compound  space group  case  method  remark  calculated bandgap [eV]  lab value
HfZr3N4  Cmmm  +1.12% shear strain between [100] and [001]  DFT (r2SCAN)  -  0.00  -
Ge1 P4 Si2  P2<sub>1</sub>/m, No. 11  -2.4% (100) biaxial strain  DFT (PBEsol)  -  0.00  -
TaNb2N3  I4/mmm  -  DFT (r2SCAN)  -  0.00  -
ordered W<sub>0.5</sub>Mo<sub>0.5</sub>SSe  P3m1, No. 156  +1.5% biaxial strain in (0001), no Poisson relaxation  r2SCAN+rVV10  -  0.72  W0.5Mo0.5SSe (alloy, P63/mmc): optical gap = 1.74 eV (nanostructure, UV-Vis absorbance)
ZnGeO<sub>3</sub> (zinc metagermanate)  C2/c, No. 15  [001] axis strained uniaxially by +3.6%  hybrid DFT (HSE06)  -  3.98  -
Cd2 Hg1 Se1 Te2  I-4m2, No. 119  -  HSE03  -  0.49  -
Cr<sub>2</sub>S<sub>3</sub> (chromium sesquisulfide)  R-3, No. 148  +2.4% strain along [0001], no Poisson relaxation  DFT-LDA  -  0.00  unstrained Cr2S3 (R-3): band gap = 0.98 eV (powder, UV-Vis absorption)
As1 Mn1 Na1  P4/nmm, No. 129  -  HSEsol  -  1.51  -
Al1 B1 N1 P1  P-6m2, No. 187  +2% (0001) biaxial strain  LAK  -  0.43  -
T2-MgAl<sub>2</sub>C<sub>2</sub>  -  +2.4% biaxial strain in (0001), no Poisson relaxation  GW (G₀W₀@PBE)  -  2.22  -
Cu3AgBr4  P-43m  -  DFT (r2SCAN)  -  0.81  -
hexagonal tungsten(VI) oxide  P6/mmm, No. 191  -3% (10-10) biaxial strain  DFT (PBE)  -  0.74  WO3 (P6/mmm): band gap = 2.81 eV (nanostructure, UV-vis diffuse reflectance)
MoSe2  -  sheet  HSE06@PBE  -  1.91  -
zinc-blende ZnS  F-43m  -  r2SCAN0  -  4.46  band gap = 3.68 eV (cubic, 298 K)
H6 K1 La1 Zn1  P3m1, No. 156  +1.5% shear, axes [0001] and [1-100]  PBEsol+D3(BJ)  -  1.34  -
LaScO3  P63/mmc  +3% uniaxial strain along [0001]  r2SCAN+rVV10  -  3.67  unstrained LaScO3 (Pnma): band gap = 6.0 eV (onset of optical conductivity)
Cs1 F6 Rb2 Sc1  I4/m, No. 87  -  PBE0  -  8.80  -
SiO<sub>2</sub> (silica)  Ima2, No. 46  -  LAK  -  6.18  SiO2 (phase not stated): band gap = 9.0 eV (300 K)
YScN2  P4/mmm  -1% uniaxial strain along [110]  hybrid DFT (HSE06)  doubtful: the step to a band edge, which was taken from another method's bands, may not hold here  0.91  -
ordered Na<sub>0.5</sub>Li<sub>0.5</sub>AuGe  Imm2, No. 44  +2.4% biaxial strain in (100), no Poisson relaxation  PBE+D3  -  0.00  -
Al6AsSb5  Cm  -  DFT (PBEsol)  -  0.90  -
cubic perovskite barium zirconate  -  [111] axis strained uniaxially by +0.8%  PBE0@PBE  -  5.75  unstrained BaZrO3 (cubic perovskite, Pm-3m): band gap = 5.33 eV
C1 Si3  P3, No. 143  -  HSE06@PBE  -  0.93  -
ZnSnSeTe  P-6m2  on the lattice of CdSnSeTe  r2SCAN+D3(BJ)  -  0.00  -
P1 Rb6 Sb1 Te8  Amm2, No. 38  -  hybrid DFT (HSE06)  -  1.18  -
Cl4 Cu1 Ga1  P2/m, No. 10  fixed CuAlCl<sub>4</sub> cell  PBE+D3(BJ)  -  0.61  -
ordered Ge<sub>0.25</sub>Si<sub>0.75</sub>  P3m1, No. 156  +2% (10-10) biaxial strain  PBEsol0  -  1.40  -
Mo1 Se4 Sn3 Te4  P3m1, No. 156  -  revPBE  -  0.00  -
O4 Sn1 Zn3  Imm2, No. 44  -  PBE+D3(BJ)  -  1.63  -
Al3 As1 P2  P3m1, No. 156  -  DFT (PBEsol)  -  1.25  -
ordered GaSe<sub>0.625</sub>S<sub>0.375</sub>  P3m1, No. 156  -4.5% (0001) biaxial strain  HSE06@PBE  -  2.25  -
Ga1 N6 Sc4 Y1  Cm, No. 8  -  DFT (PBEsol)  -  0.32  -